First-principles data

[GGA-PBE] Sn2LaNbO6 in Fm-3m (remark: doubtful: it includes the strain energy of another functional's geometry): formation energy from the elements = -2.03 eV per atom
[WC] cubic GeTiO3: bulk modulus B0 = 198 GPa
[GGA-PBE] ordered Ba0.5Sr0.5ZrO3 in Amm2, +2.4% biaxial strain in the (100) plane, other dimensions held: mh* (harmonic average over directions) = 1.504 m_e, strain-induced change in total energy = 15.68 meV/atom, average in-plane stress (σxx + σyy)/2 (tensile > 0) = 6.657 GPa
[PW91] V2CSi in R-3m (remark: doubtful: the average over energy may be far from the value at the Fermi level itself, and can even change the other way): DOS within ~0.2 eV of EF = 0.991 states/eV per atom
[GFN1-xTB (tight binding)] TiO2 in Fd-3m, -1.6% uniaxial strain along [001]: strain-induced change in total energy = 0.551 meV/atom, longitudinal stress in uniaxial tension (+) or compression (−) = -0.502 GPa
[r²SCAN] strontium aluminum tantalate (Sr2AlTaO6) in P4/mmm: formation energy from the elements = -3.35 eV per atom
[GGA-PBE] Fe2Pt3Ni3 in P4mm, -2% biaxial strain in the (001) plane: total magnetic moment per atom = 1.16 μ_B/atom
[GGA-PBEsol] CoAg in P-6m2, no spin: atomic volume = 13.4 A^3/atom
[rev-vdW-DF2] Ge2BiSbTe5 in R3m, -1.6% biaxial strain in the (0001) plane: strain-induced change in total energy = 4.235 meV/atom, average in-plane stress (σxx + σyy)/2 (tensile > 0) = -1.296 GPa
[GGA-PBE] Sb2SeTe2, atomically thin sheet: IP = 5.04 eV
[HSE06@PBE] alumotantite (aluminum tantalate), +2% uniaxial strain along [010], other dimensions held: theoretical Eg^dir = 5.202 eV
[GGA-PBEsol] Nb3VSe6 in P6322: total magnetic moment per atom = 0.20 μ_B/atom
[GGA-PBE] L11 PtCu, +2% biaxial strain in the (0001) plane, other dimensions held: DOS within ~0.2 eV of EF = 0.477 states/eV per atom, avg. Fermi velocity vF = 6.706 10⁵ m/s, average in-plane stress (σxx + σyy)/2 (tensile > 0) = 8.072 GPa
[GGA-PBEsol] Ni2Cu3 in C2/m, -3% biaxial strain in the (001) plane: strain-induced change in total energy = 18.43 meV/atom, average in-plane stress (σxx + σyy)/2 (tensile > 0) = -9.111 GPa
[PET-OMAD-S+D3(BJ) (machine-learned potential)] K2Na2H4SeS3 in Cm, +4.5% shear strain between [100] and [010]: strain-induced change in total energy = 2.888 meV/atom, shear stress τ = 0.950 GPa
[SevenNet-l3i5 (machine-learned potential)] ordered Y3Sc0.5Ga0.5N4 in C2/m: bulk modulus B0 = 165 GPa
[GGA-PBE] ZrNbCSi in R3m: DOS within ~0.2 eV of EF = 0.688 states/eV per atom, avg. Fermi velocity vF = 3.440 10⁵ m/s
[CHGNet 0.3.0 (machine-learned potential)] rock-salt scandium monosulfide: atomic volume = 17.8 A^3/atom [measured: volume 17.23 Å³/atom (diffraction)]
[GGA-PBEsol] tetragonal platinum(II) sulfide: atomic volume = 18.3 A^3/atom [measured: volume 18.36 Å³/atom (diffraction)]
[HSE06@PBE] Ga6P4SbAs in Pm, -1.2% biaxial strain in the (001) plane: theoretical E_gap = 1.16 eV
[GFN1-xTB (tight binding)] AlB7N8 in Cmm2, -1.5% uniaxial strain along [100] (remark: doubtful): mh* (harmonic average over directions) = 1.029 m_e
[LDA] ordered W0.6Mo0.4 in Fmmm, -2.4% biaxial strain in the (100) plane: DOS within ~0.2 eV of EF = 0.522 states/eV per atom
[GGA-PBE] TaVO5 in I4mm: theoretical Eg^dir = 0.167 eV
[HSE03] ordered In0.75Ga0.25S, atomically thin sheet, +0.5% biaxial strain in its plane: theoretical E_gap = 2.60 eV
[RPBE] Pd3PtGe2Sn2 in Pm: density of states at the Fermi level = 0.237 states/eV per atom
[GGA-PBEsol] ordered Ta0.5Nb0.5P in P4/mmm (remark: doubtful): DOS within ~0.2 eV of EF = 0.683 states/eV per atom, avg. Fermi velocity vF = 6.250 10⁵ m/s
[PET-OMAD-S (machine-learned potential)] ordered Mg0.5Zn0.5Se0.5Te0.5 in R3m: atomic volume = 21.8 A^3/atom
[r²SCAN] BaCd2V2O8 in R-3: max. atomic spin moment ms = 0.000 μB
[PET-MAD-S 1.6+D3(BJ) (machine-learned potential)] rock-salt aluminum nitride, -2% biaxial strain in the (001) plane: frequency of the lowest Γ-point optical mode (negative values denote imaginary frequencies) = 387.8 cm⁻¹
[GGA-PBE] CSiO4 in F222: formation energy from the elements = -1.73 eV per atom
[GGA-PBE] PbCl2, sheet, +1% uniaxial strain along a shortest lattice vector, other dimensions held: IP = 7.44 eV
[GGA-PBE] CoNi6Cu in P4/mmm, -0.8% uniaxial strain along [001]: total magnetic moment per atom = 0.65 μ_B/atom